Simulation summary

## Sc2O2Te in #164
PBEsol results
energy of formation: -2.78 eV per atom

## Al5P3NSb in #160
SevenNet-0 (machine-learned potential) results
energy of formation: -0.45 eV per atom

## SnPb5S2Te4 in Cm
PBEsol results
energy of formation: -0.39 eV per atom

## Ba2GaTaO6 in #225
mBEEF results
energy of formation: -2.97 eV per atom

## ordered Ga0.25Al0.75P0.25As0.75 in #6
HSE06 results
remark: doubtful: it includes the strain energy of another functional's geometry
energy of formation: -0.61 eV per atom

## NbWC in #156
MS2 results
remark: doubtful: it includes the strain energy of another functional's geometry
energy of formation: -0.28 eV per atom

## CdHgSb4S8 in C2/m
PBEsol+D3(BJ) results
remark: doubtful: it includes the strain energy of another functional's geometry
energy of formation: -0.39 eV per atom

## Al2BiSbO8 in #71
vdW-DF-C09 results
energy of formation: -2.05 eV per atom

## Co6SiGe2 in P-62m
PBEsol results
energy of formation: -0.24 eV per atom

## CoFeSb in #129
PET-OMat-S (machine-learned potential) results
energy of formation: 0.04 eV per atom

## Sn2HfSiO6 in #146
LAK results
remark: doubtful: it includes the strain energy of another functional's geometry
energy of formation: -2.54 eV per atom

## W2RuNi in #123
PET-OMat-S (machine-learned potential) results
energy of formation: 0.01 eV per atom

## RbTlS in #160
RPA@r2SCAN results
energy of formation: -0.87 eV per atom

## TiRu in P4/mmm
HSE06 results
remark: doubtful: it includes the strain energy of another functional's geometry
energy of formation: -1.01 eV per atom
observed: TiRu (Pm-3m): formation enthalpy -154 kJ/mol (by calorimetry)

## Sr2AgSi in #38
MACE-MPA-0 (machine-learned potential) results
remark: doubtful: it relaxed to a cell whose proportions differ from the given one's by over 8%
energy of formation: -0.32 eV per atom

## Mg2WRh3 in #123
HSE06 results
remark: doubtful: it includes the strain energy of another functional's geometry
energy of formation: -0.45 eV per atom

## ordered Sn0.125Ge0.25Si0.625 in #121
r²SCAN results
energy of formation: 0.06 eV per atom

## GeSi2 in #141
r²SCAN results
energy of formation: 0.01 eV per atom

## V4LiCuC2 in P-6m2
SCAN results
remark: doubtful: it includes the strain energy of another functional's geometry
energy of formation: -0.21 eV per atom

## LaGaGe in P6/mmm
BLYP results
remark: doubtful: it includes the strain energy of another functional's geometry
energy of formation: -0.60 eV per atom

## Nb4Li3 in #191
AM05 results
remark: doubtful: it includes the strain energy of another functional's geometry
energy of formation: 0.46 eV per atom

## BaSbH in #160
PBEsol results
energy of formation: -0.62 eV per atom

## BaPb2O3 in #71
r²SCAN results
energy of formation: -1.61 eV per atom

## ordered In0.6Al0.4Sb in #44
PET-MAD-S 1.6+D3(BJ) (machine-learned potential) results
energy of formation: -0.21 eV per atom